DFT results

crystal	symmetry	system	functional	remark	result	measured
tetragonal TaNbSe8	P422	-1.5% biaxial strain in the (001) plane	PET-OMAD-S (machine-learned potential)	-	volume per atom 21.4 Å^3/atom	-
monoclinic NiSbS4	P2/m	-	PET-OMat-S (machine-learned potential)	doubtful: it relaxed to a cell whose proportions differ from the given one's by over 8%	lowest ω_opt(Γ) (< 0 if imaginary) 100.5 cm-1	-
chalcopyrite CuGaSe2	I-42d	-	PET-OMAD-S+D3(BJ) (machine-learned potential)	-	lowest ω_opt(Γ) (< 0 if imaginary) 54.88 cm-1	-
hexagonal TaC	P6_3/mmc	-	PBEsol	-	ΔHf -0.44 eV atom⁻¹	TaC (Fm-3m): formation enthalpy = -144.1 kJ/mol (compiled thermochemical value)
YSc2In2N5	R3m	-	SevenNet-l3i5+D3(BJ) (machine-learned potential)	-	incompressibility 185 GPa	-
KLaNb2O6	P4/mmm	-	PBEsol	-	N(E) within ~0.2 eV of EF 0.286 states/eV per atom	-
orthorhombic MnS	Cmc2_1	-	revPBE	-	maximum site-projected spin moment 3.849 μ_B	MnS (α, Fm-3m): ordered moment = 5 μB (for Mn, 4.2 K)
hexagonal K6ZnTe4	P6_3mc	-2% biaxial strain in the (0001) plane	PET-MAD-S 1.6 (machine-learned potential)	-	strain-induced change in total energy 2.760 meV/atom; average in-plane stress (tensile positive) -0.605 GPa	-
rhombohedral Co3PtSi4	R3	+1% uniaxial strain along [0001]	PBE	-	a-axis lattice constant 6.393 angstrom; length of lattice vector c 8.039 angstrom; crystal density 8.479 g/cc; ⟨dNN⟩ 2.369 angstrom; shortest bond length from Pt to its first coordination sphere 2.433 angstrom; d_max from Pt to its first coordination shell 2.803 angstrom	-
rhombohedral GeSi4	R-3m	-	GFN1-xTB (tight binding)	-	volume per atom 22.4 Å^3/atom	-
alpha′-Ag3In	Pm-3m	at 5 GPa	SCAN	-	mean carrier speed at the Fermi energy 13.32 10⁵ m/s	-
geikielite (MgTiO3)	R-3	-	PBEsol	-	relative energy E_rel (reference: C2/m structure) -83.78 meV/atom	-
RuCo	C2/m	-	PBEsol	-	total magnetic moment per atom 0.48 μ_B/atom	-
tetragonal CaZrO3	P4mm	-	HSE06@PBE	-	computed band gap 5.23 eV	-
monoclinic In3GaSb4	Cm	-1% biaxial strain in the (001) plane	MACE-MPA-0 (machine-learned potential)	-	strain-induced change in total energy 1.373 meV/atom; average in-plane stress (tensile positive) -0.645 GPa	-
trigonal Ti2Se2STe	P3m1	at 2 GPa	PBE+D3(BJ)	-	volume per atom 20.5 Å^3/atom	-
Rb3MoI6	Fm-3m	at 15 GPa	RPBE	-	total magnetic moment per atom 0.30 μ_B/atom	-
trigonal ScIn4GaN6	P3m1	-	SevenNet-0 (machine-learned potential)	-	lowest ω_opt(Γ) (< 0 if imaginary) 48.42 cm-1	-
RbMgF3	Pm-3m	on the lattice of KMgF3	r2SCAN	-	computed minimum direct energy gap 9.015 eV	-
orthorhombic Mg4SSeTe2	Amm2	-	LDA	-	volume per atom 28.3 Å^3/atom	-
tetragonal BaSrRu2O6	P4/mmm	-	WC	-	total magnetic moment per atom 0.37 μ_B/atom	-
monoclinic HfNb2N3	P2/m	at 10 GPa	PBE	-	N(E) within ~0.4 eV of EF 0.399 states/eV per atom	-
monoclinic La2AlLuO6	Pm	-0.8% biaxial strain in the (001) plane	PBE	-	strain-induced change in total energy 0.739 meV/atom; average in-plane stress (tensile positive) -0.897 GPa	-
cubic ZnS	-	+1% biaxial strain in the (001) plane	PBEsol	-	strain-induced change in total energy 1.044 meV/atom; average in-plane stress (tensile positive) 0.898 GPa	-
tetragonal Ba2HfPbO6	P4/mmm	+3% biaxial strain in the (001) plane	PBE	-	a-axis lattice constant 4.399 angstrom; length of lattice vector c 8.395 angstrom; crystal density 7.730 g/cc; ⟨dNN⟩ 2.313 angstrom; shortest bond length from Ba to its first coordination sphere 3.028 angstrom; d_max from Ba to its first coordination shell 3.111 angstrom	-
trigonal Sc5VN6	P-3m1	-	PBEsol	-	crystal density 4.710 g/cc; ⟨dNN⟩ 2.184 angstrom; a-axis lattice constant 3.104 angstrom; length of lattice vector c 15.21 angstrom; avg. NN distance at the V site (6 neighbors) 2.109 angstrom	-
trigonal EuSiN2	P3m1	-	PBE	-	mean carrier speed at the Fermi energy 1.263 10⁵ m/s; maximum site-projected spin moment 6.513 μ_B	-
Hf2Zr4CN5	P3m1	-	SevenNet-0 (machine-learned potential)	-	elastic modulus C44 123.4 GPa; VRH Poisson's ratio 0.319; longitudinal sound speed in the polycrystalline material 6.627 km/s; polycrystalline transverse sound velocity 3.415 km/s; elastic-constant Debye temperature TD 494.0 K	-
TiO2-II	-	+1% biaxial strain in the (100) plane	rigid-ion Morse (force field)	-	volume per atom 10.5 Å^3/atom	unstrained TiO2 (P42/mnm): volume = 10.41 Å³/atom (diffraction)
rhombohedral Ga2TeSe	R3m	+1.5% uniaxial strain along [1-100]	PBE+D3(BJ)	-	mean ε_trans -0.379 %	-
Ca3LaGe8	P-4m2	-	PBE	-	volume per atom 24.3 Å^3/atom	-
monoclinic InGaO3	Cm	+3% uniaxial strain along [001], other dimensions held	PBE0@PBE	-	computed minimum direct energy gap 3.322 eV	unstrained InGaO3 (β-Ga2O3 type, C2/m): band gap = 3.3 eV (approximate)